compound  symmetry  system  theory  remark  result  measured
BaAl2O4  P6322  As substituting for O (5-fold site), 3.12% As  r2SCAN0  doubtful  computed maximum gap around the Fermi energy 2.731 eV  BaAl2O4 (P63): optical gap 6.5 eV (roughly, at 10 K, by ultraviolet excitation spectroscopy, on a powder)
M-type TaGdO4  C2/c, monoclinic  La-on-Gd substitution, substituted fraction x = 1/4  DFT (r2SCAN)  -  computed maximum gap around the Fermi energy 4.553 eV; computed gap between the highest occupied and lowest unoccupied levels 4.553 eV  -
Cu3P2O8  R3  neutral O vacancy (2-fold site), 26-atom cell  hybrid DFT (HSE06)  not the ground state; doubtful  computed maximum gap around the Fermi energy 2.274 eV; computed gap between the highest occupied and lowest unoccupied levels 2.274 eV; M_tot per cell 4 μ_B; maximum local spin moment 0.766 μ_B  -
Hg3AsS4Br  P63mc, hexagonal  Au-on-Hg substitution, substituted fraction x = 1/12  DFT (r2SCAN)  -  computed maximum gap around the Fermi energy 1.462 eV; computed gap between the highest occupied and lowest unoccupied levels 0.000 eV  undoped Hg3AsS4Br (P63mc): band gap 2.43 eV (optical absorption)